Measurements on PtLi2O3 (C2/m) at ambient pressure find a band gap of 2.3 eV (UV-visible reflectance). At the HSEsol level, PtLi₂O₃ [No. 12] (pressurized to 10 GPa) shows a calculated smallest direct gap of 3.860 eV. According to rVV10, BiPSe₂I₂ [No. 6] has a calculated smallest direct gap of 0.967 eV. At the HSE06 level, AlGa3P4 [P3m1] (+5.4% shear strain between [0001] and [1-100]) shows a calculated smallest direct gap of 2.196 eV, a ΔE vs. the undeformed cell of 8.279 meV/atom and a shearing stress of 2.395 GPa. According to r2SCAN0, Li₂MgSiTe₄ [No. 121] has a calculated smallest direct gap of 3.117 eV. According to DD-r2SCANH, Ba₂GeSe₄ [No. 11] has a calculated smallest direct gap of 2.988 eV. According to evGW0@r2SCAN, MgHgCd₂Se₄ [No. 25] has a calculated smallest direct gap of 1.469 eV. Experimentally, unstrained InAgO2 (3-layer polytype, R-3m) has a smallest direct gap of 3.0 eV (powder, diffuse reflectance). At the HSE06 level, delafossite InAgO₂ (-3% [11-20] uniaxial strain) shows a calculated smallest direct gap of 2.492 eV, a ΔE vs. the undeformed cell of 6.401 meV/atom and a uniaxial stress (+ tensile, − compressive) of -4.691 GPa. At the PBEsol level, HfSiC₂ [No. 26] (under biaxial strain of -1.2% in the (001) plane) (remark: doubtful: the gap is so narrow that the bands may be crossed or inverted) shows a calculated smallest direct gap of 0.363 eV. According to DD-r2SCANH, IrHfLiGe [No. 216] has a calculated smallest direct gap of 2.159 eV. According to r2SCAN, ordered Zn₀.₅Hg₀.₅S [No. 31] (under biaxial strain of +1.5% in the (001) plane) has a calculated smallest direct gap of 0.933 eV. According to r2SCAN, Zn₃Hg₂MgTe₆ [No. 156] has a calculated smallest direct gap of 0.732 eV. According to HSE06, ZnHg₂Mg₂Se₅ [No. 160] has a calculated smallest direct gap of 1.169 eV. According to HSE06@PBE, LuLiCs₂Cl₆ [No. 225] has a calculated smallest direct gap of 6.814 eV. At the LDA level, BeHgS2 [P-4m2] (-2.25% uniaxial strain along [001]) shows a calculated smallest direct gap of 1.175 eV. When unstrained AuAg3Se2 (I4132) is measured, the band gap is 0.9 eV (powder, diffuse reflectance). According to HSE06, AuAg₃Se₂ [No. 155] (-1% [11-20] uniaxial strain) has a calculated smallest direct gap of 1.168 eV, a ΔE vs. the undeformed cell of 0.186 meV/atom and a uniaxial stress (+ tensile, − compressive) of -0.264 GPa. At the GW (G0W0@r2SCAN) level, Ca₂SrSSe₂ [No. 71] (under biaxial strain of -2.4% in the (001) plane) shows a calculated smallest direct gap of 4.200 eV. At the r2SCAN level, ZnRbP [No. 129] shows a calculated smallest direct gap of 0.494 eV. According to PBE0, Al₄BAs₃Sb₂ [No. 160] has a calculated smallest direct gap of 0.501 eV. At the DD-PBE0 level, SnHfO₄ [No. 141] shows a calculated smallest direct gap of 4.869 eV. At the HSE06 level, Al₂Ag₂SSe₃ [No. 5] (+2.4% [100] uniaxial strain) shows a calculated smallest direct gap of 2.461 eV. Measurements on HgI2 (P42/nmc) at ambient pressure find a band gap of 2.15 eV (298 K). According to HSE06+D3, HgI₂ [No. 36] (pressurized to 2 GPa) has a calculated smallest direct gap of 2.623 eV. At the PBEsol level, Al₂MgSe₄ [No. 121] shows a calculated smallest direct gap of 2.082 eV. At the HISS level, Au₃RbSi [No. 160] (under biaxial strain of +0.5% in the (11-20) plane) shows a calculated smallest direct gap of 0.267 eV, a ΔE vs. the undeformed cell of 0.343 meV/atom and an average of the two in-plane principal stresses (tension taken as positive) of 0.470 GPa. According to GW (G0W0@HSE06), ScTaO4 [C2/c] has a calculated smallest direct gap of 6.157 eV.